First-principles data

Crystal	Space group	Case	Method	Result	measured
BiCuS2	P3m1, #156	-	GGA-PBE	volume 24.1 Å³ per atom	BiCuS2 (Pnma): volume = 21.81 Å³/atom (diffraction)
WS2	-	sheet, in-plane uniaxial ε = +0.5%, ⊥ shortest lattice translation	GGA-PBEsol	mean distance to the nearest neighbour 2.399 Å; height between the outermost atoms 3.131 Å; shortest distance from W to its first shell of neighbours 2.399 Å; longest distance from W to its first shell of neighbours 2.403 Å; transverse strain in the plane -0.100 %	-
ZnGeO3	C2/m, #12	-	GGA-PBEsol	volume 10.5 Å³ per atom	-
MoWO6	I4/mmm, #139	+1.5% (100) biaxial strain, out-of-plane dimension fixed	SevenNet-l3i5 (machine-learned potential)	energy relative to the unstrained cell 9.310 meV/atom; mean in-plane stress, positive in tension 6.689 GPa	-
GeSi2	P3m1	-0.8% biaxial strain in the (11-20) plane	GGA-PBEsol	lattice constant a 3.874 Å; lattice constant c 9.450 Å; density 3.463 g/cm³; mean distance to the nearest neighbour 2.359 Å; shortest distance from Si to its first shell of neighbours 2.336 Å; longest distance from Si to its first shell of neighbours 2.389 Å	-
Fe2MoB4	Immm, #71	biaxially strained by +1.5% in the (100) plane	GGA-PBE	volume 8.5 Å³ per atom	unstrained Fe2MoB4 (Immm): volume = 8.47 Å³/atom (diffraction)
VSi	Fm-3m, #225	-	GGA-PBEsol	volume 14.2 Å³ per atom	-
Ga5P3As2	R3m	-	r2SCAN+D4	volume 21.0 Å³ per atom	-